formula & space group & system & method & remark & result & experiment \\
\hline
PdAuSn & F-43m & - & SevenNet-0 (machine-learned potential) & - & volume 21.7 Å³ per atom & - \\
AgGaTe2 & I-42d & +1.5% biaxial strain in the (001) plane & HSE & - & volume 31.2 Å³ per atom & unstrained AgGaTe2 (I-42d): volume = 29.51 Å³/atom (diffraction) \\
RhCo3Ni2Pt6 & I4/mmm, no. 139 & - & HISS & doubtful: the cell isn't fully relaxed & density of states within about 0.4 eV of the Fermi level 0.324 states/eV per atom; spin polarisation near the Fermi level -35.02 %; largest spin moment on one atom 2.534 μB & - \\
PdCu2Te6 & P-31m & +0.5% biaxial strain in the (0001) plane & GGA-PBEsol & - & volume 23.2 Å³ per atom & - \\
VBr3 & C2/m, no. 12 & spins alternating (100) planes & r2SCAN+D3(BJ) & - & volume 27.6 Å³ per atom & - \\
GaBiSe4 & Cmmm & - & WC & - & volume 27.6 Å³ per atom & - \\
Cs2Cd2AsBi & P4mm, no. 99 & - & GGA-PBEsol & - & formation energy -0.36 eV per atom & - \\
Mo2Re2S7Se & P3m1, no. 156 & - & rVV10 & - & density of states within about 0.4 eV of the Fermi level 0.561 states/eV per atom & - \\